DFT results

HSEsol run on MAX-phase Ta₂GaC, +2.4% uniaxial strain along [1-100] finished: lowest optical phonon at the zone centre (negative if imaginary) = 65.86 cm⁻¹
PBEsol run on HfZrSi in P6₃/mmc finished: lowest optical phonon at the zone centre (negative if imaginary) = 87.53 cm⁻¹, resistivity from phonons at 300 K (in the basal plane) = 51.63 μΩ cm, resistivity from phonons at 300 K (along c) = 16.46 μΩ cm, electron-phonon coupling constant λ = 0.216, electrons' mean free path at 300 K = 9.444 nm
r2SCAN run on Sr₃CaBr₈ in I4/mmm, +3% uniaxial strain along [001] finished: lowest optical phonon at the zone centre (negative if imaginary) = -31.54 cm⁻¹
HSE06 run on BeO in Fm-3m finished: volume = 5.9 Å³ per atom; vs experiment: BeO (P63mc): volume = 6.90 Å³/atom (diffraction)
r2SCAN run on Ti4AuAg in P4/mmm finished: resistivity times mean free path, ρλ (along c) = 14.90 10⁻¹⁶ Ω m²
r2SCAN run on CsMgCuSe₂ in Cmme (remark: doubtful: two programs disagree under PBEsol) finished: lowest optical phonon at the zone centre (negative if imaginary) = -40.31 cm⁻¹
TASK run on Ag3InGa2S6 in C2/m finished: calculated band gap = 2.04 eV
PBEsol run on GaAlBiSb in Cc finished: shear modulus (Hill average) = 25.70 GPa, Young's modulus (Hill average) = 65.24 GPa, highest zone-centre vibration of the computed cell = 303.0 cm⁻¹, energy of mixing from GaAlBi2 and GaAlSb2 in the I-42d structure = 3.767 meV/atom, Poisson's ratio (Hill average) = 0.270, longitudinal speed of sound in a polycrystal = 3.731 km/s
PBEsol run on Hf₂Ru in P3̄m1 finished: lattice constant a = 4.675 Å, lattice constant c = 5.650 Å, density = 14.23 g/cm³, mean distance to the nearest neighbour = 2.771 Å
PBEsol run on ZnYSn2 in P4/mmm, on the lattice of MgYSn2 finished: resistivity times mean free path, ρλ (in the basal plane) = 10.27 10⁻¹⁶ Ω m², resistivity times mean free path, ρλ (along c) = 12.55 10⁻¹⁶ Ω m²
r2SCAN run on CsRb₂GaF₆ in P1̄ finished: electron effective mass = 0.49 electron masses
r2SCAN run on NaInZrSe₃ in P2₁/m finished: formation energy = -1.24 eV per atom
PBEsol run on Ti₆O in P3̄1m, -2% uniaxial strain along [11-20] finished: lowest optical phonon at the zone centre (negative if imaginary) = 141.8 cm⁻¹
r2SCAN run on MgZrRuAg in P4mm finished: volume = 18.0 Å³ per atom
LDA run on CsPbIrH₆ in P3m1 finished: formation energy = -0.36 eV per atom
PET-OMat-S (machine-learned potential) run on ScTa3Zr2 in P-62m finished: elastic constant C11 = 94.71 GPa, elastic constant C12 = 187.8 GPa, elastic constant C13 = 82.82 GPa, elastic constant C33 = 209.6 GPa, elastic constant C44 = 21.64 GPa
SOGGA run on Mg₂Zn₄Se₃S₂Te in P1 finished: mean electronic relative permittivity = 6.314, long-wavelength refractive index (mean over directions) = 2.513
PBEsol+SOC run on Y₂Ni₂Al in Immm finished: density of states within about 0.2 eV of the Fermi level = 0.742 states/eV per atom
r2SCAN+rVV10 run on Ge₂SeTe in R3m, +2% biaxial strain in the (0001) plane finished: energy relative to the unstrained cell = 5.463 meV/atom, mean in-plane stress, positive in tension = 1.659 GPa
LDA run on HfTe in P6̄m2 finished: density of states within about 0.2 eV of the Fermi level = 0.117 states/eV per atom
PBEsol run on SrYAl₄ in F4̄3m, -0.5% biaxial strain in the (110) plane finished: density of states within about 0.2 eV of the Fermi level = 0.571 states/eV per atom, energy relative to the unstrained cell = 0.465 meV/atom, mean in-plane stress, positive in tension = -0.749 GPa
PBEsol run on Cd₂SSe in P4̄m2, +4.5% biaxial strain in the (110) plane finished: volume = 26.9 Å³ per atom
r2SCAN run on LuZnNO in P4/mmm finished: lowest optical phonon at the zone centre (negative if imaginary) = -129.6 cm⁻¹
r2SCAN run on HfZrZnAg in P4mm finished: formation energy = -0.12 eV per atom